Computed values

| Formula | Space group | System | Theory | Result | experiment |
|---|---|---|---|---|---|
| SnGe₃O₈ | Pmmm, No. 47 | - | DFT-PBE | lattice parameter a 2.995 Å; lattice parameter b 6.460 Å; unit-cell parameter c 6.509 Å; ρ 6.127 g/cm³; mean nearest-neighbour distance 1.927 Å; minimum first-shell distance around Ge 1.881 Å | - |
| WS₂ | - | sheet | optB88-vdW | VBM depth below vacuum 5.9 eV | - |
| rock-salt LaSb | - | at p = 2 GPa | TPSS | calculated band gap 0.0 eV | LaSb (NaCl type, Fm-3m) at ambient pressure: band gap 0 eV (a metal, no gap) |
| CdGa₂S₄ | I4̄, No. 82 | with the lattice vectors of CdAl₂S₄ | DFT (LDA) | mean nearest-neighbour distance 2.301 Å; average distance from the Ga site to its 4 nearest neighbors 2.269 Å | - |
| Hf3TiS8 | Pmm2 | - | HSE06+D3(BJ) | calculated Eg^dir 2.020 eV | - |
| rammelsbergite (NiAs₂) | Pnnm, No. 58 | -1.6% (001) biaxial strain | LDA+SOC | mean density of states in a window of roughly ±0.2 eV centred on EF 0.378 states/eV per atom | - |
| HfZrO₄ | Cmmm, No. 65 | uniaxial [001] strain of +1% | GW (G0W0@PBEsol) | calculated Eg^dir 5.253 eV | - |
| MgLaTl | P-62m | - | DFT-PBEsol | lattice parameter a 7.748 Å; unit-cell parameter c 4.785 Å; ρ 7.361 g/cm³; mean nearest-neighbour distance 3.103 Å; minimum first-shell distance around Mg 2.997 Å; maximum first-shell bond length around magnesium 3.735 Å | a = 7.813, c = 4.778 Å (diffraction) |
| SnSi₃CGe₃ | Cm, No. 8 | -1.5% (001) biaxial strain | B3PW91 | calculated Eg^dir 0.962 eV | - |
| Pb₃TiO₅ | I4/mcm, No. 140 | - | DFT-PBEsol | volume per atom 15 Å³/atom | - |
| zinc-blende BN | - | +3% (111) biaxial strain, out-of-plane dimension fixed | DFT-PBE | calculated band gap 4.3 eV | unstrained BN (zincblende, F-43m): band gap 6.4 eV (300 K, indirect) |
| InAgO | Cmme, No. 67 | - | MACE-MPA-0 (machine-learned potential) | frequency of the lowest Γ-point optical mode (negative values denote imaginary frequencies) -55.53 1/cm | - |
| Ni₂Cu₃Co₃ | P6̄m2, No. 187 | - | DFT-PBE | ρ 8.203 g/cm³; mean nearest-neighbour distance 2.318 Å; lattice parameter a 3.990 Å; unit-cell parameter c 7.120 Å; average first-shell bond length around the Co site 2.514 Å | - |
| In₅AlP₅As | P3m1, No. 156 | - | PBE+D4 | direction-averaged hole mass mh (harmonic mean) 0.160 mₑ | - |
| SnGeSi₂O₈ | Imm2, No. 44 | +1% (010) biaxial strain | rigid-ion Morse (force field) | strain energy 3.622 meV per atom; average in-plane stress (σxx + σyy)/2 (tensile > 0) 5.967 GPa | - |
| Ti2Ru4PtAl3 | R3m | - | PET-OMat-S (machine-learned potential) | Voigt–Reuss–Hill shear modulus 107.6 GPa; aggregate Young's modulus Y (VRH) 274.5 GPa; second-order elastic constant C11 344.0 GPa; second-order elastic constant C12 132.9 GPa; second-order elastic constant C13 136.1 GPa; second-order elastic constant C33 337.6 GPa | - |